First-principles data

According to rVV10, C4H12CuN2O4 in P21/c (2 GPa) has a volume of 7.7 Å³/atom. In the lab, C4H12CuN2O4 (P21/c) at ambient pressure shows a volume of 8.71 Å³/atom (295 K, diffraction).

According to GAM, FeIr4In3 intermetallic in P4/mmm (+2.4% (001) biaxial strain) (remark: doubtful: it relaxed to a cell whose proportions differ from the given one's by over 8%) has a volume of 16.6 Å³/atom.

At the DFT-LDA level, C2Cl4N3P in Cmcm shows a volume of 17.7 Å³/atom.

According to PET-OMAD-S (machine-learned potential), GaIn2PAs2 in Pm has a volume of 25.5 Å³/atom.

According to DFT (PBEsol), cubic AlK3F6 (-1% (001) biaxial strain) has a volume of 15.4 Å³/atom.

According to Vashishta (force field), SiC in P3m1 has a volume of 10.3 Å³/atom. Experimentally, SiC (R3m) has a volume of 10.36 Å³/atom (diffraction).

At the r2SCAN meta-GGA level, Ru6Al4CuNi intermetallic in P3m1 shows a volume of 13.5 Å³/atom.

According to DFT (PBEsol), TaAu8 intermetallic in I4/mmm has a volume of 17.2 Å³/atom.

According to r2SCAN meta-GGA, ZnMgSiO4 in Cm has a volume of 10.2 Å³/atom.

According to DFT-LDA, the niobium arsenide NbAs2 in C2/m (relaxed from C2) has a volume of 17.4 Å³/atom. As measured, it has a volume of 18.01 Å³/atom (295 K, diffraction).

According to r2SCAN+D3(BJ), HCl3 in P21/m has a volume of 23.4 Å³/atom.

According to DFT (PBEsol), CoSr2N2O8 in C2/m (remark: doubtful) has a volume of 12.5 Å³/atom.

At the DFT (PBEsol) level, Al2CoIr2MnTi2 in P-4m2 shows a volume of 13.1 Å³/atom.

At the DFT (PBEsol) level, VNbWRu3 intermetallic in P4mm shows a volume of 14.4 Å³/atom.

According to r2SCAN meta-GGA, CrPt intermetallic in Pmma (remark: not the ground state; doubtful) has a volume of 13.2 Å³/atom.

According to PBEsol+D3(BJ), CdCaOS in P63mc has a volume of 18.6 Å³/atom.

At the MACE-MPA-0 (machine-learned potential) level, MgCu2TiSe4 in I-4 shows a volume of 23.6 Å³/atom.

According to HSE06 hybrid DFT, Hg2NBr in P63/mmc has a volume of 27.2 Å³/atom.

According to r2SCAN meta-GGA, delafossite ScAgO2 in R-3m has a volume of 13.9 Å³/atom.

According to r2SCAN meta-GGA, U2Ta intermetallic in P6/mmm has a volume of 19.1 Å³/atom.

At the r2SCAN meta-GGA level, ordered CsHgBrI1.5Cl0.5 in Pm (+0.8% uniaxial strain parallel to [001]) shows a volume of 45.6 Å³/atom.

According to r2SCAN+D3(BJ), Sb3Ga3N5As in P3m1 has a volume of 17.4 Å³/atom.

According to SG4, Y3Ir intermetallic in Cmcm (6 GPa) has a volume of 23.9 Å³/atom.

According to r2SCAN+D3(BJ), SeS in P1 (remark: doubtful: it relaxed to a cell whose proportions differ from the given one's by over 8%) has a volume of 25.9 Å³/atom.